SrMgAg2In2 (space group P-3m1) ((0001) in-plane biaxial strain of +0.5%) was studied in PBEsol, where its volume per atom equals 24.2 Å³ per atom. Within r2SCAN+D3(BJ), C5H8NO3PS (space group P21/c) is found to have a volume per atom of 10.0 Å³ per atom. Measurements on C5H8NO3PS (P21/c) find a volume of 10.47 Å³/atom (180 K, diffraction). Within PBEsol, Ga4SbAs3 (space group P63mc) is found to have a volume per atom of 24.1 Å³ per atom. Within r2SCAN, Ag3Cd2F7 (space group I4/mmm) (at a pressure of 16 GPa) is found to have a volume per atom of 13.0 Å³ per atom. NpRh2Ge2 (space group I4/mmm) was studied in PBEsol, where its volume per atom equals 17.1 Å³ per atom. Au2HgSnSSe3 (space group Cm) was studied in PET-OMAD-S (machine-learned potential), where its volume per atom equals 25.5 Å³ per atom. Ga3N2Sb (space group R3) was studied in PBEsol, where its volume per atom equals 17.5 Å³ per atom. Within SCAN+rVV10, ZrSi3CGe3 (space group P3m1) is found to have a volume per atom of 19.6 Å³ per atom. Within r2SCAN, Ag2ZnSiS2Te2 (space group C2) is found to have a volume per atom of 24.8 Å³ per atom. Within MACE-MPA-0 (machine-learned potential), Ca2WInO6 (space group Fm-3m) (at a pressure of 8 GPa) is found to have a volume per atom of 13.0 Å³ per atom. Within PBEsol, LuHO2 (space group P21/m) is found to have a volume per atom of 10.2 Å³ per atom. Within HISS, Pd3Ga (space group P63/mmc) is found to have a volume per atom of 14.7 Å³ per atom.